DFT-PBEsol predicts that the (010) surface of AgSbTe2 (space group C2/m) (4.3 Å film) has a surface energy σ of 0.32 J/m². DFT-PBEsol gives Hf incorporated on the La sublattice (7-fold site) in La2SiO5 (space group No. 14) (1 out of 8) (remark: doubtful: two programs disagree under PBEsol) a substitution energy of 2.40 eV. hybrid DFT (HSE06) gives the (11-20) surface of Ga2Mg2Ca2Sr (space group No. 166) (film 12.1 angstroms in thickness) a calculated Eg of 0.00 eV. DFT-PBEsol gives V substituting for Zr (site 2 of 2) in Y4Zr3O12 (space group P-1) (1 in 6) a substitution energy of 4.10 eV. MACE-MPA-0+D3(BJ) (machine-learned potential) predicts that the (110) surface of MgSO4 (space group No. 141) (film 11.6 angstroms in thickness) has a surface energy σ of 0.74 J/m². SCAN+rVV10 predicts that CdZn3Mg4Te8 (space group No. 5) (remark: doubtful: it includes the strain energy of another functional's geometry) has a mixing energy relative to MgZnTe2 and MgCdTe2 in the I-42d structure of 2.914 meV per atom. DFT (r2SCAN) gives Rh substituting for Ir in CrIr (space group P-6m2) (1 in 18) an a of 2.664 Å, a c of 4.187 Å, a mean distance between the dopant and its 12 nearest neighbours of 2.630 Å and a volume change per atom of -0.119 %. hybrid DFT (HSE06) gives Sn substituting for Si in ZnSiO3 (space group Ibam) (25% Sn) a calculated largest eigenvalue gap in the neighborhood of the Fermi level of 4.409 eV and a calculated energy of the lowest unoccupied state relative to the highest occupied state of 4.409 eV. hybrid DFT (HSE06) predicts that a neutral Cd monovacancy (next to 1 Se and 3 Te) in Cd5SSeTe3 (space group No. 8) (supercell size: 30 atoms) (remark: doubtful: the moment doesn't fit the electron count, so bands are partly filled on this k-mesh) has a calculated largest eigenvalue gap in the neighborhood of the Fermi level of 0.609 eV, a calculated energy of the lowest unoccupied state relative to the highest occupied state of 0.000 eV, a net magnetic moment of the simulation cell (spin only) of 1 μ_B and a maximum local spin moment of 0.168 μ_B. DFT (r2SCAN) gives Sn8Ge3Si5 (space group Pm) an a of 8.584 Å, a length of lattice vector b of 4.244 Å and a c of 12.82 Å. HISS gives Fe3CoNi12 (space group Amm2) a maximum local spin moment of 3.541 μ_B. r2SCAN+SOC gives the (100) surface of Al4CoGd2Ge2 (space group No. 139) (film 4.1 angstroms in thickness) a density of states within about 0.2 eV of the Fermi energy of 0.567 states/eV per atom, a maximum local spin moment of 6.934 μ_B and a largest magnitude of the atomic orbital moment μL of 0.041 μ_B. v2-sregTM predicts that the (110) surface of IrSr2 (space group No. 225) (film 12.6 angstroms in thickness) has a density of states within about 0.2 eV of the Fermi energy of 0.958 states/eV per atom. SG4 predicts that the (010) surface of Sn2GeSi (space group No. 40) (H-capped slab of thickness 12.1 Å) (remark: doubtful: it includes the strain energy of another functional's geometry) has a surface energy referenced to the bulk and molecular H2 of 0.543 J/m². MS0 gives Al6Ag5 (space group No. 12) a density of states within about 0.4 eV of the Fermi energy of 0.291 states/eV per atom. HSEsol gives Si incorporated on the O sublattice in tetragonal MoBaO4 (1 out of 16) a calculated largest eigenvalue gap in the neighborhood of the Fermi level of 2.501 eV and a calculated energy of the lowest unoccupied state relative to the highest occupied state of 1.777 eV. Experimentally, undoped MoBaO4 (scheelite, I41/a) has an optical gap of 4.5 eV (powder, ball-milled 5 h at 500 rpm, crystallite size 24 nm, UV-Vis absorption). mBEEF gives the (001) surface of In2NiY (space group No. 63) (film 10.9 angstroms in thickness) a density of states within about 0.2 eV of the Fermi energy of 0.753 states/eV per atom. hybrid DFT (HSE06) predicts that the (110) surface of SnPdAuAg (space group No. 216) (film 18.4 angstroms in thickness) has a density of states within about 0.2 eV of the Fermi energy of 0.285 states/eV per atom. r2SCAN+rVV10 predicts that Se substituting for F in K3H2F (space group Immm) (1 in 5) has a substitution energy of 5.30 eV. hybrid DFT (HSE06) gives the (001) surface of YGeBi (space group No. 63) (film 6.2 angstroms in thickness) (remark: doubtful: it includes the strain energy of another functional's geometry) a surface energy σ of 0.87 J/m². SG4 gives Sn substituting for Si in Ge3SiC4 (space group Pm) (1 in 4) (remark: doubtful: it includes the strain energy of another functional's geometry) a substitution energy of 0.92 eV. PET-OMat-S (machine-learned potential) gives CoTiSr3BaO8 (space group No. 38) a Hill-averaged shear modulus GH of 63.21 GPa, an aggregate Young's modulus Y (VRH) of 159.0 GPa, a maximum zone-centre vibrational frequency of the computational cell of 726.3 1/cm, a mixing energy relative to Sr4TiCoO8 and Ba4TiCoO8 in the Cmmm structure of 10.01 meV per atom, a Hill-averaged Poisson ratio of 0.258 and an aggregate compressional wave velocity VP of 5.971 km/s. DFT-PBEsol predicts that the (110) surface of zinc blende CdSe (film 10.8 angstroms in thickness) has a surface energy σ of 0.35 J/m². DFT-PBEsol predicts that a neutral Mo monovacancy (next to 2 C and 1 N) in Ru2Mo2CN (space group No. 6) (supercell size: 36 atoms) (remark: doubtful: it relaxed to a cell whose proportions differ from the given one's by over 8%) has a density of states within about 0.4 eV of the Fermi energy of 0.654 states/eV per atom. DFT (r2SCAN) gives a film, in (100) orientation, of NiIr3 (roughly 8 angstroms thick) a density of states within about 0.2 eV of the Fermi energy of 1.546 states/eV per atom. r2SCAN+D3(BJ) predicts that a two-dimensional structure of BiTeCl (space group No. 186) (2 layers thick) has a calculated direct gap Eg,dir of 1.416 eV. In the lab, bulk BiTeCl (polar hexagonal layered, P63mc) shows a band gap of 0.7 eV (optical spectroscopy). DFT (LDA) predicts that Al3InO6 (space group No. 8) has an effective mass of electrons of 0.33 m0. r2SCAN+rVV10 gives Fe incorporated on the Si sublattice in Bi2Si3O9 (space group No. 176) (1 out of 6) a calculated largest eigenvalue gap in the neighborhood of the Fermi level of 1.160 eV and a calculated energy of the lowest unoccupied state relative to the highest occupied state of 0.737 eV. MACE-MPA-0 (machine-learned potential) gives Zr5SeS3 (space group Cm) a polycrystalline transverse sound velocity of 2.479 km/s and a θD from the mean sound velocity of 299.7 K. DFT-PBEsol gives a film, in (11-20) orientation, of Y2C (roughly 7 angstroms thick) a density of states within about 0.2 eV of the Fermi energy of 0.917 states/eV per atom. DFT (r2SCAN) predicts that neutral Fe on the Sc site in Fe9HfSc2 (space group No. 166) (supercell size: 36 atoms) has a density of states within about 0.4 eV of the Fermi energy of 0.594 states/eV per atom, a spin polarization ratio near the Fermi energy of -15.95 %, a net magnetic moment of the simulation cell (spin only) of 56.76 μ_B and a maximum local spin moment of 2.990 μ_B. r2SCAN+SOC predicts that the (110) surface of AlAu (space group No. 140) (film 12.3 angstroms in thickness) (remark: doubtful: it includes the strain energy of another functional's geometry) has a surface energy σ of 0.79 J/m².